{"compound": "tetragonal EuPd₂Si₂", "space_group": "No. 139", "method": "DFT (PBE)", "remark": "the same as without the splitting, since it is a metal in PBE", "highest phonon frequency as q → 0 including the nonanalytic term [cm-1]": 354}
{"compound": "α-quartz GeO2", "space_group": "P3121", "method": "SCAN", "lattice constant a [Å]": 4.968, "lattice parameter c [Å]": 5.668, "experimental value": "a = 4.985, c = 5.648 Å (trigonal)"}
{"compound": "UAl3", "space_group": "Pm-3m", "method": "DFT (PBEsol)", "ΔEf [eV/atom]": -0.06, "experimental value": "formation enthalpy = -114.3 kJ/mol"}
{"compound": "θ-CFe₃", "method": "DFT (LDA)", "ΔEf [eV/atom]": 0.02, "experimental value": "formation enthalpy = 21 kJ/mol (cementite)"}
{"compound": "orthorhombic K₄Nb₂S₁₁", "space_group": "No. 29", "method": "LAK", "theoretical energy band gap [eV]": 1.75}
{"compound": "cubic As₂Br₃Cd₄", "space_group": "No. 205", "method": "BEEF-vdW", "lattice constant a [Å]": 13.064, "experimental value": "a = 12.625 Å (150 K, diffraction)"}
{"compound": "monoclinic EuO₄P", "space_group": "No. 14", "method": "optB86b-vdW", "total magnetic moment per atom [μB/atom]": 1.00}
{"compound": "kagome-staircase Ni₃O₈V₂", "method": "revPBE", "lattice constant a [Å]": 5.985, "cell parameter along the b axis [Å]": 11.572, "lattice parameter c [Å]": 8.331, "experimental value": "a = 5.933, b = 11.385, c = 8.239 Å (diffraction, on the paper's own axes)"}
{"compound": "B3 BeS", "method": "DFT (PBEsol)", "V/N [Å³ per atom]": 14.2}
{"compound": "jeppeite (K2Ti6O13)", "space_group": "C2/m", "method": "r2SCAN+rVV10", "lattice constant a [Å]": 15.534, "cell parameter along the b axis [Å]": 3.781, "lattice parameter c [Å]": 9.112, "β angle [degrees]": 99.60}
{"compound": "HgIn₂S₄ thiospinel", "method": "RPBE", "V/N [Å³ per atom]": 24.9, "experimental value": "volume = 22.57 Å³/atom (diffraction)"}
{"compound": "Mg4Nb2O9", "space_group": "P-3c1", "method": "DFT (LDA)", "εs": 13.2, "experimental value": "static permittivity = 11 (ceramic, at microwave frequency)"}
{"compound": "chalcopyrite AgGaSe₂", "method": "optB86b-vdW", "lattice constant a [Å]": 6.000, "lattice parameter c [Å]": 11.141, "experimental value": "a = 5.97, c = 10.87 Å (experiment)"}
{"compound": "hcp Ru", "space_group": "P63/mmc", "method": "B3LYP", "bulk modulus B0 [GPa]": 320, "experimental value": "bulk modulus = 320.8 GPa (hcp)"}
{"compound": "cubic HfRh₃", "space_group": "No. 221", "method": "rev-vdW-DF2", "ΔEf [eV/atom]": -0.75}
{"compound": "Fe3P", "space_group": "I-4", "method": "hybrid DFT (HSE06)", "total magnetic moment per atom [μB/atom]": 2.23, "experimental value": "net moment = 1.38 μB/atom (extrapolated to 0 K, from the saturation magnetisation, on bulk and powder samples)"}
{"compound": "IrAs3", "space_group": "Im-3", "method": "DFT (r2SCAN)", "bulk modulus B0 [GPa]": 143, "experimental value": "bulk modulus = 150 GPa (skutterudite)"}
{"compound": "tetragonal OPb", "space_group": "No. 129", "method": "r2SCANh", "lattice constant a [Å]": 3.968, "lattice parameter c [Å]": 5.381, "experimental value": "a = 3.967, c = 4.994 Å (30 K, diffraction)"}
{"compound": "RbPb2Cl5", "space_group": "P21/c", "method": "AM05", "V/N [Å³ per atom]": 29.1}
{"compound": "rock-salt MgS", "space_group": "No. 225", "method": "revPBE", "Γ-point TO mode frequency [cm-1]": 213, "experimental value": "zone-centre TO phonon = 251 cm⁻¹ (NaCl type)"}
{"compound": "perovskite NaO₃Os", "method": "BEEF-vdW", "elastic stiffness constant C33 [GPa]": 258, "elastic stiffness constant C44 [GPa]": 67.9, "elastic stiffness constant C66 [GPa]": 73.0}
{"compound": "tetragonal GeLi₂O₅Ti", "space_group": "No. 129", "method": "HSE06+D3", "V/N [Å³ per atom]": 10.4}
{"compound": "cubic diamond (C)", "method": "HSE06+D3", "V/N [Å³ per atom]": 5.5, "experimental value": "volume = 5.67 Å³/atom (323 K, diffraction)"}
{"compound": "ZnTe", "space_group": "F-43m", "method": "vdW-DF3-opt2", "elastic stiffness constant C33 [GPa]": 65.8, "elastic stiffness constant C44 [GPa]": 30.3, "elastic stiffness constant C66 [GPa]": 30.3, "experimental value": "C44 = 31.15 GPa (cubic, single crystal, 298 K)"}